First-principles data

tetragonal thallium silver telluride (TlAgTe2) (I-4m2) by OFR2 => volume per atom 28.6 Å^3/atom [experiment: volume 29.23 Å³/atom (diffraction)]
monoclinic B2S3 (P21/c) by HSE06 => volume per atom 25.0 Å^3/atom [experiment: volume 20.04 Å³/atom (diffraction)]
orthorhombic Rb4GeP4Se12 (Pca2_1) by r²SCANh => volume per atom 31.8 Å^3/atom [experiment: volume 30.18 Å³/atom (293 K, diffraction)]
orthorhombic potassium gallium tin selenide (KGaSnSe4) (I222) by PBE+D3 => volume per atom 30.1 Å^3/atom
demicheleite-(Cl) (BiSCl) (Pnma) by r²SCAN0 => volume per atom 27.1 Å^3/atom [experiment: volume 25.79 Å³/atom (diffraction)]
hexagonal La-Cu compound LaCu2 (P6/mmm) by MACE-MPA-0 (a learned potential that was trained on PBE), at its own relaxed structure and not DFT's => volume per atom 21.1 Å^3/atom [experiment: volume 20.76 Å³/atom (diffraction)]
TaMn2 (P63/mmc) by r²SCAN+rVV10 => volume per atom 14.0 Å^3/atom [experiment: volume 13.26 Å³/atom (diffraction)]
cubic Laves phase Pt2Gd by rVV10 => volume per atom 19.8 Å^3/atom [experiment: volume 18.54 Å³/atom (diffraction)]
antifluorite K2Se by vdW-DF-cx => volume per atom 37.4 Å^3/atom [experiment: volume 37.69 Å³/atom (diffraction)]
α-ZrSi (Pnma) by PBE0 => volume per atom 17.5 Å^3/atom [experiment: volume 17.41 Å³/atom (diffraction)]
monoclinic CuBa2TeO6 (C2/m) by AM05 => volume per atom 14.3 Å^3/atom [experiment: CuBa2TeO6 (I4/m): volume 13.50 Å³/atom (diffraction)]
alpha-W2ZrO8 by r²SCAN => volume per atom 17.8 Å^3/atom [experiment: volume 17.44 Å³/atom (diffraction)]
rhombohedral Ni3TeO6 (R3) by GGA-PBEsol => volume per atom 10.2 Å^3/atom [experiment: volume 10.34 Å³/atom (diffraction)]
KAl3(SO4)2(OH)6 (R-3m) by PBE+D3 => volume per atom 9.4 Å^3/atom [experiment: volume 9.42 Å³/atom (diffraction)]
orthorhombic iron aluminum silicide (Fe3Al2Si4) (Cmcm) by vdW-DF3-opt2 => volume per atom 12.4 Å^3/atom [experiment: volume 12.81 Å³/atom (293 K, diffraction)]
tetragonal CsO2 by MACE-MPA-0 (a learned potential that was trained on PBE), at its own relaxed structure and not DFT's => volume per atom 24.4 Å^3/atom [experiment: volume 24.55 Å³/atom (diffraction)]
trigonal lithium calcium aluminum fluoride (LiCaAlF6) (P-31c) by LDA => volume per atom 10.9 Å^3/atom [experiment: volume 11.57 Å³/atom (diffraction)]
B2 LaMg (Pm-3m) by rev-vdW-DF2 => volume per atom 30.5 Å^3/atom [experiment: volume 31.17 Å³/atom (diffraction)]
alpha-GeTe (R3m) by LDA => volume per atom 25.6 Å^3/atom [experiment: GeTe (Fm-3m): volume 27.16 Å³/atom (diffraction)]
Ba2Cu3O4Cl2 (I4/mmm) by vdW-DF-cx => volume per atom 18.9 Å^3/atom [experiment: volume 19.10 Å³/atom (diffraction)]
tetragonal Mn-Ni compound MnNi (P4/mmm) by MACE-MPA-0 (a learned potential that was trained on PBE), at its own relaxed structure and not DFT's (remark: in space group Pm-3m) => volume per atom 12.6 Å^3/atom [experiment: volume 11.89 Å³/atom (diffraction)]
lithium fluoride (LiF) by vdW-DF3-opt2 => volume per atom 8.1 Å^3/atom [experiment: volume 8.17 Å³/atom (diffraction)]
orthorhombic Gd2Ba3P4S16 (Pbcn) by GGA-PBE => volume per atom 26.1 Å^3/atom [experiment: volume 24.87 Å³/atom (293 K, diffraction)]
YbIn3 (Pm-3m) by GGA-PBEsol => volume per atom 23.6 Å^3/atom [experiment: volume 24.60 Å³/atom (diffraction)]